In the lab, SnO2 (Pbcn) shows a = 4.714, b = 5.727, c = 5.214 Å (powder, X-ray diffraction, on the paper's own axes). In the lab, SnO2 (cassiterite, P42/mnm) shows a density of 6.95 g/cm³ (single crystal). When scrutinyite-type SnO2 is calculated with r²SCAN, the a is 4.739 Å, the lattice parameter b is 5.754 Å, the c-axis lattice parameter is 5.248 Å, the density is 6.996 g/cm³, the mean nearest-neighbour distance is 2.038 Å and the shortest interatomic distance is 2.038 Å. We ran GGA-PBEsol on SnIn2Ag9 (P-3m1, #164) and found that its a is 5.887 Å and its c-axis lattice parameter is 7.152 Å.